1. Fe2MgCu3O8 (space group C2/m, #12), temperature: 300: Boltzmann equation in the hybrid HSE06 (remark: without scattering by spins) orientation-averaged phonon thermal conductivity at 300 K calculated with the HSE06 hybrid functional 24.57 W m⁻¹ K⁻¹, smallest principal value of the HSE06 BTE lattice thermal conductivity tensor at 300 K 21.36 W m⁻¹ K⁻¹, HSE06 Boltzmann-transport lattice thermal conductivity anisotropy (highest/lowest direction) at 300 K 1.28
2. ScB3O6 (space group Ibam, #72), temperature: 300: Boltzmann equation in the hybrid HSE06 orientation-averaged phonon thermal conductivity at 300 K calculated with the HSE06 hybrid functional 6.44 W m⁻¹ K⁻¹, smallest principal value of the HSE06 BTE lattice thermal conductivity tensor at 300 K 4.89 W m⁻¹ K⁻¹, HSE06 Boltzmann-transport lattice thermal conductivity anisotropy (highest/lowest direction) at 300 K 1.92, mean relative phonon linewidth at 300 K (BTE, HSE06) 2.32 %, wave-like tunneling fraction of κL at 300 K from the Boltzmann transport equation with HSE06 9.57 %
3. MnSb4O12 (space group P2, #3), temperature: 300: Boltzmann equation in the hybrid HSE06 (remark: without scattering by spins) orientation-averaged phonon thermal conductivity at 300 K calculated with the HSE06 hybrid functional 5.21 W m⁻¹ K⁻¹, smallest principal value of the HSE06 BTE lattice thermal conductivity tensor at 300 K 3.59 W m⁻¹ K⁻¹, HSE06 Boltzmann-transport lattice thermal conductivity anisotropy (highest/lowest direction) at 300 K 1.97
4. VTi2O4 (space group Cmmm, #65), temperature: 300: Boltzmann equation in the hybrid HSE06 (remark: without scattering by spins) orientation-averaged phonon thermal conductivity at 300 K calculated with the HSE06 hybrid functional 22.49 W m⁻¹ K⁻¹, smallest principal value of the HSE06 BTE lattice thermal conductivity tensor at 300 K 17.83 W m⁻¹ K⁻¹, HSE06 Boltzmann-transport lattice thermal conductivity anisotropy (highest/lowest direction) at 300 K 1.50
5. Sn2Te3 (space group Pnma, #62), temperature: 300: Boltzmann equation in the hybrid HSE06+D3 (remark: without scattering by electrons) orientation-averaged phonon thermal conductivity at 300 K calculated with the HSE06 hybrid functional 0.833 W m⁻¹ K⁻¹, smallest principal value of the HSE06 BTE lattice thermal conductivity tensor at 300 K 0.36 W m⁻¹ K⁻¹, HSE06 Boltzmann-transport lattice thermal conductivity anisotropy (highest/lowest direction) at 300 K 4.59
6. BeZnSe2 (space group P-4m2, #115), temperature: 300: Boltzmann equation in the hybrid HSE06 orientation-averaged phonon thermal conductivity at 300 K calculated with the HSE06 hybrid functional 22.86 W m⁻¹ K⁻¹, smallest principal value of the HSE06 BTE lattice thermal conductivity tensor at 300 K 18.64 W m⁻¹ K⁻¹, HSE06 Boltzmann-transport lattice thermal conductivity anisotropy (highest/lowest direction) at 300 K 1.34, mean relative phonon linewidth at 300 K (BTE, HSE06) 0.55 %, wave-like tunneling fraction of κL at 300 K from the Boltzmann transport equation with HSE06 0.21 %
7. V2MnO5 (space group Cmcm, #63), temperature: 300: Boltzmann equation in the hybrid HSE06 (remark: without scattering by spins) orientation-averaged phonon thermal conductivity at 300 K calculated with the HSE06 hybrid functional 5.21 W m⁻¹ K⁻¹, smallest principal value of the HSE06 BTE lattice thermal conductivity tensor at 300 K 3.58 W m⁻¹ K⁻¹, HSE06 Boltzmann-transport lattice thermal conductivity anisotropy (highest/lowest direction) at 300 K 1.92
8. Nb2Ti2BaO6 (space group I4/mmm, #139), temperature: 300: Boltzmann equation in the hybrid HSE06 (remark: without scattering by electrons; metallic, and in good metals electrons carry most of the heat; the lattice part leaves out scattering by electrons, so may be too high) orientation-averaged phonon thermal conductivity at 300 K calculated with the HSE06 hybrid functional 6.4 W m⁻¹ K⁻¹, smallest principal value of the HSE06 BTE lattice thermal conductivity tensor at 300 K 4.84 W m⁻¹ K⁻¹, HSE06 Boltzmann-transport lattice thermal conductivity anisotropy (highest/lowest direction) at 300 K 1.48
9. CuHo5S4 (space group I4/m, #87), temperature: 300: Boltzmann equation in the hybrid HSE06 (remark: without scattering by electrons; metallic, and in good metals electrons carry most of the heat; the lattice part leaves out scattering by electrons, so may be too high) orientation-averaged phonon thermal conductivity at 300 K calculated with the HSE06 hybrid functional 25.39 W m⁻¹ K⁻¹, smallest principal value of the HSE06 BTE lattice thermal conductivity tensor at 300 K 24.21 W m⁻¹ K⁻¹, HSE06 Boltzmann-transport lattice thermal conductivity anisotropy (highest/lowest direction) at 300 K 1.15
10. ZrLa2O5 (space group Pnma, #62), temperature: 300: Boltzmann equation in the hybrid HSE06 orientation-averaged phonon thermal conductivity at 300 K calculated with the HSE06 hybrid functional 4.74 W m⁻¹ K⁻¹, smallest principal value of the HSE06 BTE lattice thermal conductivity tensor at 300 K 3.46 W m⁻¹ K⁻¹, HSE06 Boltzmann-transport lattice thermal conductivity anisotropy (highest/lowest direction) at 300 K 2.05, mean relative phonon linewidth at 300 K (BTE, HSE06) 2.62 %, wave-like tunneling fraction of κL at 300 K from the Boltzmann transport equation with HSE06 9.84 %
11. Sc2TiO5 (space group Cmcm), temperature: 300: Boltzmann equation in the hybrid HSE06 orientation-averaged phonon thermal conductivity at 300 K calculated with the HSE06 hybrid functional 9.37 W m⁻¹ K⁻¹, smallest principal value of the HSE06 BTE lattice thermal conductivity tensor at 300 K 8.67 W m⁻¹ K⁻¹, HSE06 Boltzmann-transport lattice thermal conductivity anisotropy (highest/lowest direction) at 300 K 1.12, mean relative phonon linewidth at 300 K (BTE, HSE06) 2.57 %, wave-like tunneling fraction of κL at 300 K from the Boltzmann transport equation with HSE06 7.47 %
12. Li2ZnF4 (space group Imma), temperature: 300: Boltzmann equation in the hybrid HSE06 orientation-averaged phonon thermal conductivity at 300 K calculated with the HSE06 hybrid functional 3.6 W m⁻¹ K⁻¹, smallest principal value of the HSE06 BTE lattice thermal conductivity tensor at 300 K 3.13 W m⁻¹ K⁻¹, HSE06 Boltzmann-transport lattice thermal conductivity anisotropy (highest/lowest direction) at 300 K 1.42, mean relative phonon linewidth at 300 K (BTE, HSE06) 7.02 %, wave-like tunneling fraction of κL at 300 K from the Boltzmann transport equation with HSE06 18.80 %
13. MgHgTe2 (space group I-42d), temperature: 300: Boltzmann equation in the hybrid HSE06 orientation-averaged phonon thermal conductivity at 300 K calculated with the HSE06 hybrid functional 1.23 W m⁻¹ K⁻¹, smallest principal value of the HSE06 BTE lattice thermal conductivity tensor at 300 K 1.21 W m⁻¹ K⁻¹, HSE06 Boltzmann-transport lattice thermal conductivity anisotropy (highest/lowest direction) at 300 K 1.02, mean relative phonon linewidth at 300 K (BTE, HSE06) 3.10 %, wave-like tunneling fraction of κL at 300 K from the Boltzmann transport equation with HSE06 6.00 %
14. GaScO3 (space group C2/m, #12), temperature: 300: Boltzmann equation in the hybrid HSE06 orientation-averaged phonon thermal conductivity at 300 K calculated with the HSE06 hybrid functional 22.47 W m⁻¹ K⁻¹, smallest principal value of the HSE06 BTE lattice thermal conductivity tensor at 300 K 15.54 W m⁻¹ K⁻¹, HSE06 Boltzmann-transport lattice thermal conductivity anisotropy (highest/lowest direction) at 300 K 2.13, mean relative phonon linewidth at 300 K (BTE, HSE06) 1.01 %, wave-like tunneling fraction of κL at 300 K from the Boltzmann transport equation with HSE06 1.38 %
15. orthorhombic MnCaO3, temperature: 300: Boltzmann equation in the hybrid HSE06 (remark: without scattering by spins) orientation-averaged phonon thermal conductivity at 300 K calculated with the HSE06 hybrid functional 8.85 W m⁻¹ K⁻¹, smallest principal value of the HSE06 BTE lattice thermal conductivity tensor at 300 K 8.48 W m⁻¹ K⁻¹, HSE06 Boltzmann-transport lattice thermal conductivity anisotropy (highest/lowest direction) at 300 K 1.08 [expt.: thermal conductivity 3.5 W/(m K) (polycrystal, 295 K)]
16. HgGeTeO6 (space group P312, #149), temperature: 300: Boltzmann equation in the hybrid HSE06 orientation-averaged phonon thermal conductivity at 300 K calculated with the HSE06 hybrid functional 5.66 W m⁻¹ K⁻¹, smallest principal value of the HSE06 BTE lattice thermal conductivity tensor at 300 K 2.73 W m⁻¹ K⁻¹, HSE06 Boltzmann-transport lattice thermal conductivity anisotropy (highest/lowest direction) at 300 K 2.61, mean relative phonon linewidth at 300 K (BTE, HSE06) 1.32 %, wave-like tunneling fraction of κL at 300 K from the Boltzmann transport equation with HSE06 3.76 %
17. GaIn3P4 (space group I-42m, #121), temperature: 300: Boltzmann equation in the hybrid HSE06 orientation-averaged phonon thermal conductivity at 300 K calculated with the HSE06 hybrid functional 46.04 W m⁻¹ K⁻¹, smallest principal value of the HSE06 BTE lattice thermal conductivity tensor at 300 K 44.88 W m⁻¹ K⁻¹, HSE06 Boltzmann-transport lattice thermal conductivity anisotropy (highest/lowest direction) at 300 K 1.04, mode-averaged phonon linewidth normalized by frequency at 300 K with the HSE06 hybrid functional 0.2 %, wave-like tunneling fraction of κL at 300 K from the Boltzmann transport equation with HSE06 0.00 %